Simulation summary

K₂LiSb in F-43m, no. 216 was studied in MACE-MPA-0 (machine-learned potential), where its Hill shear modulus equals 2.65 GPa, its isotropic Young's modulus in the Voigt–Reuss–Hill (VRH) scheme equals 7.64 GPa, its c11 equals 34.05 GPa, its c12 equals 14.30 GPa, its c44 equals 0.62 GPa and its νH equals 0.439. Within r2SCAN+rVV10, RuAuO₃ in Pmmm, no. 47 is found to have an enthalpy of formation of -0.69 eV per atom. In3GaAs4 in P-4m2 was studied in DFT-LDA, where its theoretical bandgap equals 0.00 eV. Experiment gives In3GaAs4 (alloy, F-43m) a band gap of 0.57 eV (13 K, photoluminescence). Within DFT (PBEsol), Hf₂TiAl in Fm-3m, no. 225 is found to have a volumetric mass density of 9.568 g/cc, an average nearest-neighbor distance ⟨dNN⟩ of 2.898 Å, a cell length a of 6.693 Å and a mean Hf-site bond distance (CN = 8) of 2.898 Å.